Cs₂Ni₃BC₁₃Te₄ (space group P-6, no. 174) / r²SCAN / volumetric mass density 4.23 g cm⁻³ / E_hull (compound itself excluded from the hull) 58 meV/atom / atomisation energy per atom 5.83 eV per atom / N(EF) 0.20 per eV per atom
Fe2GeO4 (space group Fd-3m) / r2SCAN+U, at 300 K with vibrations / atomic volume at room temperature with phonon contributions (r2SCAN+U) 10.83 Å³/atom; vs experimental value: volume 10.63 Å³/atom (diffraction)